DFT results

Q: What does r2SCAN+D3(BJ) give for ThPt$_{2}$Ge$_{2}$ (No. 129) (+1% isotropic strain within the (001) plane)?
A: The density of states within about 0.2 eV of the Fermi level is 0.354 states/eV per atom and the mean in-plane stress, positive in tension is 1.702 GPa.

Q: What does PBEsol give for La$_{2}$LuYO$_{6}$ (No. 6)?
A: The lattice constant a is 5.827 Å, the lattice constant b is 3.746 Å, the lattice constant c is 6.586 Å, the density is 7.366 g/cm³, the mean distance to the nearest neighbour is 2.253 Å and the β of the conventional cell is 90.62 °.

Q: What does r2SCAN give for La$_{2}$ScAlO$_{6}$ (No. 87) (+0.8% isotropic strain within the (001) plane)?
A: The energy relative to the unstrained cell is 1.354 meV/atom and the mean in-plane stress, positive in tension is 2.534 GPa.

Q: What does PBEsol give for ScLu$_{2}$AlO$_{6}$ (No. 187)?
A: The electron effective mass is 0.87 electron masses.

Task: estimate the RPBE result for BaSrTi2O6 (Amm2) (on the lattice of BaCaTi2O6).
Answer: electron effective mass 0.86 electron masses

Q: What does PBEsol give for Sn$_{2}$C$_{3}$Si$_{3}$ (No. 156)?
A: The density of states within about 0.2 eV of the Fermi level is 0.207 states/eV per atom.

Task: estimate the optB86b-vdW result for SnSi3O8 (P-4) (remark: doubtful).
Answer: hole mass (harmonic mean over directions) 4.746 m_e

Q: What does SevenNet-0 (machine-learned potential) give for ZrSn$_{3}$C$_{4}$ (No. 215)?
A: The volume is 16.5 Å³ per atom.

Q: What does PET-OMAD-S (machine-learned potential) give for InGa$_{2}$P$_{3}$ (No. 156) (in the InGa$_{2}$As$_{3}$ lattice)?
A: The elastic constant C44 is 30.69 GPa, the Poisson's ratio (Hill average) is 0.178, the longitudinal speed of sound in a polycrystal is 4.756 km/s, the transverse speed of sound in a polycrystal is 2.977 km/s and the elastic Debye temperature is 335.7 K.

Q: What does MACE-MPA-0 (machine-learned potential) give for SnWO$_{5}$ (No. 38) (+1% isotropic strain within the (010) plane)?
A: The energy relative to the unstrained cell is 3.374 meV/atom and the mean in-plane stress, positive in tension is 3.632 GPa.

Q: What does PET-OMat-S (machine-learned potential) give for TiVO$_{4}$ (No. 31)?
A: The volume is 10.5 Å³ per atom.

Q: What does SevenNet-l3i5 (machine-learned potential) give for Ba$_{2}$SrTi$_{3}$O$_{9}$ (No. 164)?
A: The shear modulus (Hill average) is 98.47 GPa, the Young's modulus (Hill average) is 246.0 GPa, the elastic constant C11 is 300.4 GPa, the elastic constant C12 is 98.61 GPa, the elastic constant C13 is 91.85 GPa and the elastic constant C33 is 304.5 GPa.

Q: What does PBE give for MnSe (No. 194) (+1.5% isotropic strain within the (10-10) plane)?
A: The magnetic moment is 0.00 μB per atom.

Task: estimate the PBE result for a nanosheet of GeSb$_{2}$Te$_{4}$ (remark: doubtful).
Answer: ionization energy 4.58 eV

Task: estimate the PBEsol result for TaWMo2C4 (P-6m2) (-3% uniaxial strain along [1-100]).
Answer: lattice constant a 3.543 Å, lattice constant c 8.592 Å, density 10.48 g/cm³, mean distance to the nearest neighbour 2.062 Å, shortest distance from Mo to its first shell of neighbours 2.059 Å and longest distance from Mo to its first shell of neighbours 2.168 Å

Q: What does PBE give for a nanosheet of Bi$_{2}$Sb$_{4}$Se$_{6}$Te$_{3}$ (under an in-plane biaxial strain of +2.4%)?
A: The electron affinity is 5.10 eV.

Task: estimate the PBEsol result for Cu2ZnSnS4 (I-4) (+2% biaxial strain in the (001) plane) (remark: doubtful: the gap is so narrow that the bands may be crossed or inverted).
Answer: calculated band gap 0.04 eV

Q: What does PBE+D3(BJ) give for Hf2SSe2Te (P3m1) (+3.38% shear strain between [11-20] and [0001]) (remark: doubtful)?
A: The density of states within about 0.2 eV of the Fermi level is 0.196 states/eV per atom.

Task: estimate the RPBE result for Sc$_{3}$In$_{2}$N$_{5}$ (No. 139) (ε$_{biax}$ = +1.5% in the (001) plane, all other strains zero).
Answer: energy relative to the unstrained cell 6.258 meV/atom and mean in-plane stress, positive in tension 5.416 GPa

Task: estimate the GFN1-xTB (tight binding) result for CSi9 (I-4).
Answer: volume 19.3 Å³ per atom

Task: estimate the r2SCAN result for HfSiO$_{4}$ (No. 115) (remark: doubtful: it includes the strain energy of another functional's geometry).
Answer: formation energy -2.90 eV per atom
When HfSiO4 (hafnon (zircon structure), I41/amd) is measured, the formation enthalpy is -2050.6 kJ/mol (298 K, drop solution calorimetry).

Task: estimate the PBEsol result for EuMg$_{2}$Bi$_{2}$ (No. 164) (ε$_{biax}$ = +2.4% in the (0001) plane, all other strains zero).
Answer: magnetic moment 1.40 μB per atom
Measurements on unstrained EuMg2Bi2 (trigonal CaAl2Si2-type, P-3m1) find a saturation moment per atom of 1.36 μB (single crystal, 2 K, SQUID magnetometry).

Task: estimate the PBE result for ScIn$_{2}$GaO$_{6}$ (No. 146) (remark: doubtful: it includes the strain energy of another functional's geometry).
Answer: formation energy -2.02 eV per atom

Task: estimate the optB88-vdW result for SnS$_{2}$ (No. 205).
Answer: lowest optical phonon at the zone centre (negative if imaginary) -55.61 cm⁻¹